First-principles data

| Crystal | Space group | System | Functional | Average volume per atom [Å3/atom] | experiment |
|---|---|---|---|---|---|
| strontium nitride bromide (Sr2NBr) | R-3m, no. 166 | - | DFT-r2SCAN | 25 | volume = 24.37 Å³/atom (diffraction) |
| rhombohedral LAO | R-3c, no. 167 | under an applied pressure of 3 GPa | DFT-PBEsol | 11 | LaAlO3 (R-3c) at ambient pressure: volume = 11.05 Å³/atom (diffraction) |
| β-brass (CuZn) | Pm-3m | - | rVV10 | 13 | volume = 12.77 Å³/atom (diffraction) |
| WZ aluminum arsenide | - | biaxially strained by -3% in the (0001) plane | DFT (LDA) | 21 | unstrained AlAs (F-43m): volume = 22.67 Å³/atom (diffraction) |
| NiAsSe3 | C2/m | -1.2% biaxial strain in the (001) plane | rev-vdW-DF2 | 21 | - |
| intermetallic SrScCu10 | P6/mmm, no. 191 | under an applied pressure of 8 GPa | DFT-PBE | 14 | - |
| intermetallic TiNb5 | P2/m, no. 10 | - | PET-OMat-S (machine-learned potential) | 18 | - |
| luzonite Ga3AlAs4 | P-43m | +2.4% biaxial strain in the (001) plane | PET-OMAD-S (machine-learned potential) | 23 | - |
| TiAlGeN | P-6m2, no. 187 | under an applied pressure of 1.5 GPa | rev-vdW-DF2 | 16 | - |
| titanium bismuth iron oxide (TiBiFe2O6) | R3, no. 146 | - | MACE-MPA-0 (machine-learned potential) | 12 | - |
| TiP-type zirconium monoarsenide | - | - | PET-OMat-S (machine-learned potential) | 21 | volume = 20.16 Å³/atom (diffraction) |
| BaSrHf2O6 | P4/mmm | +2% biaxial strain in the (100) plane | DFT-PBEsol | 14 | - |